Calculated properties

* Hf5S5Se3Te2 [Cm]: HSE06+D3 lattice constant a 23.04 Å, lattice constant b 3.723 Å, lattice constant c 9.043 Å, density 6.768 g/cm³, mean distance to the nearest neighbour 2.595 Å, β of the conventional cell 102.2 °
* LaAuS2 [Pc]: DFT-HSE06 calculated widest gap near the Fermi level 2.624 eV, calculated gap between filled and empty levels 2.624 eV
* Mg3Pb4S3Se4 [R3m]: DFT-PBEsol energy of formation -0.85 eV/atom
* intermetallic Ti6Rh7Al16 [Fm-3m], Ni on the Rh site (site 1 of 2), sublattice concentration 1/7: BEEF-vdW substitution energy 0.54 eV
* Cs2SrPb2Se4 (cesium strontium lead selenide) [C2/m]: DFT-HSE06 lattice constant a 19.14 Å, lattice constant b 4.371 Å, lattice constant c 9.115 Å, density 5.325 g/cm³, mean distance to the nearest neighbour 2.987 Å, β of the conventional cell 117.6 °
* In2AlAs3 (indium aluminum arsenide) [C2], (100)-oriented surface, 12.6 Å thick film: BLYP calculated smallest direct gap 1.008 eV
* (100)-oriented intermetallic ScNbPt2Sn2 surface [Pmn21], 6.6 Å thick film: DFT-PBEsol calculated band gap 0.00 eV
* Pd3Sn2S2 [I213], neutral Sn-on-S antisite, 28-atom cell, from the pure elements: DFT-r2SCAN defect formation energy 0.91 eV
* LiVSe2 (lithium vanadium selenide) [R3m]: PET-OMAD-S+D3(BJ) (machine-learned potential) lowest optical phonon at the zone centre (negative if imaginary) 161.5 cm⁻¹
* MgZn7SeTe7 [Cm]: DFT-r2SCAN lattice constant a 29.24 Å, lattice constant b 4.309 Å, lattice constant c 7.454 Å
* SnGe2 [Pmm2], neutral F interstitial, 24-atom cell: DFT (LDA) density of states within about 0.4 eV of the Fermi level 0.130 states/eV per atom
* lanthanum scandium oxide [P-6m2]: DFT-HSE06 calculated band gap 2.92 eV; vs experiment: LaScO3 (Pnma): band gap = 6.0 eV (onset of optical conductivity)
* InAl5PAs5 [P3m1]: DFT-r2SCAN calculated widest gap near the Fermi level 1.427 eV, calculated gap between filled and empty levels 1.427 eV
* CuZrP2 (copper zirconium phosphide) [P4/nmm], (100)-oriented surface, 7.1 Å thick film: DFT-r2SCAN surface energy 1.45 J/m2
* La2Rh3GaSi4 (lanthanum rhodium gallium silicide) [P-4m2], neutral Si-site vacancy (site 2 of 3), 30-site supercell, all Δμ = 0 relative to the elemental phases: r2SCAN+SOC (remark: doubtful: it includes the strain energy of another functional's geometry) defect formation energy 1.96 eV
* MgHgS2 [Pna21], (010) surface, 8.1 Å film: TM (remark: doubtful: it includes the strain energy of another functional's geometry) surface energy 0.42 J/m2
* Y2GeMoO8 [I-4], Si on the Ge site, sublattice concentration 1/4: r2SCAN+D3(BJ) substitution energy -3.21 eV
* (11-20)-oriented intermetallic FeCo7 surface [P-6m2], 4.9 Å thick film: DFT-HSE06 (remark: doubtful: the cells may differ in a second way, such as a distortion that only some of them made, so their differences needn't come from the stated change) density of states within about 0.2 eV of the Fermi level 0.186 states/eV per atom
* SiSn [P63mc]: r2SCAN+rVV10 calculated band gap 0.43 eV
* BaPt4B4 [I4/m], C substituting for B, 1 in 12: DFT-r2SCAN substitution energy 2.49 eV
* Ti2CN [P-1], Si substituting for C (site 1 of 2), 1 in 6: DFT (LDA) (remark: doubtful: it includes the strain energy of another functional's geometry) substitution energy 4.03 eV
* CsNa2TaSeS3 [Cm]: DFT-PBEsol energy of formation -1.13 eV/atom
* intermetallic Pt3Pd4Au [C2/m], neutral Pt-site vacancy (next to 8 Pd and 4 Pt), 32-site supercell, all Δμ = 0 relative to the elemental phases: OFR2 (remark: doubtful: it includes the strain energy of another functional's geometry) defect formation energy 1.47 eV
* In2MnZr2Se6 (indium manganese zirconium selenide) [C2/m]: DFT-r2SCAN largest spin moment on one atom 4.385 μB